DFT results

Within DFT-r2SCAN, SnAlSe (P4/nmm) (remark: doubtful: it relaxed to a cell whose proportions differ from the given one's by over 8%) is found to have a lowest ω_opt(Γ) (< 0 if imaginary) of -71.27 cm⁻¹.

Within DFT-PBEsol, magnesium sulfide (MgS) (Pmmn) is found to have a polycrystalline shear modulus in the Voigt-Reuss-Hill approximation of 14.01 GPa, an isotropic Young's modulus in the Voigt–Reuss–Hill (VRH) scheme of 37.77 GPa, a Poisson's ratio (Voigt–Reuss–Hill average) of 0.348, an isotropic aggregate VP of 5.593 km/s and a speed of sound (shear waves, polycrystal) of 2.697 km/s.

Within DFT-r2SCAN, NbCo2Zn (Fm-3m) ((001) biaxial strain, ε = -1.2%) is found to have a lowest ω_opt(Γ) (< 0 if imaginary) of 204.8 cm⁻¹.

K5AuO2Se (P4/mmm) (cell parameters taken from K5AuO2Te) was studied in DFT-PBEsol, where its lowest ω_opt(Γ) (< 0 if imaginary) equals 51.66 cm⁻¹.

double perovskite LiLa2NbO6 was studied in WC (remark: doubtful), where its directionally averaged hole effective mass (harmonic mean) equals 2.352 m_0.

rocksalt zirconium carbide (Fm-3m) (+1% strain applied along the [111] axis) was studied in HSEsol, where its computed band gap Eg equals 0.00 eV.

Pd8Al (I4/mmm) was studied in PBEsol+DMFT, where its largest long-lived d-shell local moment in the paramagnetic state equals 0.076 μ_B, its instantaneous d-shell moment (maximum over sites) equals 0.701 μ_B and its m*/m_band equals 1.150.

MgHfPd2 (Fm-3m) ((111) biaxial strain, ε = +1%) was studied in LAK, where its average DOS within approximately ±0.2 eV of the Fermi level equals 0.544 states/eV per atom, its ⟨vF⟩ equals 6.406 10⁵ m/s, its strain energy equals 2.241 meV/atom and its mean in-plane stress σ∥ (positive = tensile) equals 1.938 GPa.

Li2SrGeS4 (I-42m) was studied in DSH, where its computed band gap Eg equals 3.95 eV. In the lab, Li2SrGeS4 (I-42m) shows an optical gap of 3.75 eV (at an unstated temperature, from the absorption edge).

Within PET-OMAD-S (machine-learned potential), In3BP4 (Pmm2) is found to have a lowest ω_opt(Γ) (< 0 if imaginary) of 56.46 cm⁻¹.

Within DFT-PBEsol, Rb2SrOsO6 (Fm-3m) is found to have a cell volume per atom of 15.9 Å^3/atom.

Within DFT-PBEsol, IrPtGe4 (P4/mmm) is found to have an average DOS within approximately ±0.2 eV of the Fermi level of 0.242 states/eV per atom, a polycrystalline shear modulus in the Voigt-Reuss-Hill approximation of 29.40 GPa, an isotropic Young's modulus in the Voigt–Reuss–Hill (VRH) scheme of 82.71 GPa, a C11 of 196.4 GPa, a C12 of 118.6 GPa and a C13 of 130.4 GPa.

A15 Cr3Ir was studied in DFT-HSE06, where its formation energy from the elements equals 0.83 eV/atom.

B1 zinc oxide (-1% strain applied along the [001] axis) was studied in rigid-ion Morse (force field), where its lowest ω_opt(Γ) (< 0 if imaginary) equals 319.2 cm⁻¹.

Within DFT-HSE06, Zr2Ga (I4/mcm) is found to have a computed band gap Eg of 0.00 eV. Experimentally, it has a band gap of 0 eV (C16, a metal, no gap).

Mo3W5 (Pmm2) (on the lattice of Nb3W5) was studied in DFT-HSE06, where its computed band gap Eg equals 0.00 eV.

Within DFT-PBEsol, NaPbIrH6 (P3m1) is found to have a directionally averaged hole effective mass (harmonic mean) of 0.953 m_0, a C11 of 64.47 GPa, a C12 of 20.50 GPa, a C13 of 7.98 GPa and a C33 of 20.85 GPa.

magnesium tin nitride (MgSnN2) (Cm) was studied in SevenNet-l3i5+D3(BJ) (machine-learned potential), where its polycrystalline shear modulus in the Voigt-Reuss-Hill approximation equals 55.32 GPa, its isotropic Young's modulus in the Voigt–Reuss–Hill (VRH) scheme equals 143.6 GPa, its Poisson's ratio (Voigt–Reuss–Hill average) equals 0.298, its isotropic aggregate VP equals 6.152 km/s, its speed of sound (shear waves, polycrystal) equals 3.301 km/s and its Debye temperature (elastic) equals 455.5 K.

Within BEEF-vdW, La2Pd2ZnHgGa4 (C222) (remark: doubtful: the cell and its end members may not have kept one structure) is found to have an E_mix (ref. LaPdZnGa2 and LaPdHgGa2, both I-4m2) of -5.355 meV/atom.

Mo3TiC2Ge2 (P3m1) was studied in vdW-DF2 (remark: doubtful), where its average DOS within approximately ±0.2 eV of the Fermi level equals 0.510 states/eV per atom.

Within LAK, α′-Ag3In (+1% strain applied along the [111] axis) is found to have an average DOS within approximately ±0.2 eV of the Fermi level of 0.315 states/eV per atom and a ⟨vF⟩ of 12.22 10⁵ m/s.

Within r2SCAN+rVV10, Sr2SnSiO6 (P21) is found to have a me* of 0.46 m_0.

Within DFT-HSE06, CaZn2WAs4 (I-42m) is found to have a lowest ω_opt(Γ) (< 0 if imaginary) of 35.09 cm⁻¹.

ordered MoS1.75Se0.25 (Cm) was studied in HSE06+D3(BJ), where its formation energy from the elements equals -1.04 eV/atom.